Computed values

We ran SevenNet-0+D3(BJ) (machine-learned potential) on lithium metasilicate (Li2SiO3) [#36] and found that its volume per atom is 9.8 Å³/atom. Experimentally, it has a volume of 9.83 Å³/atom (298 K, diffraction).

When FeGaU [#189] (uniaxially strained by +2.4% along [0001], zero transverse strain) is calculated with MACE-MPA-0 (machine-learned potential), the strain energy per atom is 6.060 meV per atom and the uniaxial stress (+ tensile, − compressive) is 4.828 GPa.

When CaMg6Lu [P-6m2] is calculated with MACE-MPA-0 (machine-learned potential), the volume per atom is 25.4 Å³/atom.

When N4Ti3V2 [#12] (under an applied pressure of 16 GPa) is calculated with DFT (r2SCAN), the first-shell V bond distance (max.) is 2.059 Å and the volumetric strain is -5.352 %.

We ran hybrid DFT (HSE06) on Sc4BiSe3 [Pmmm] (+1.2% uniaxial strain along [010]) and found that its volume per atom is 22.0 Å³/atom.

We ran DFT-LDA on Ag5Al2Ca2 [#123] and found that its volume per atom is 19.2 Å³/atom.

When strontium metatantalate (SrTa2O6) [#162] ((10-10) in-plane biaxial strain of -1.2%) is calculated with DFT (PBEsol), the strain energy per atom is 2.333 meV per atom and the ⟨σ_∥⟩ (tension positive) is -1.960 GPa.

We ran WC on AlHfN3Nb [#156] and found that its density of states N(E) averaged over approximately E_F ± 0.4 eV is 0.210 states/eV per atom.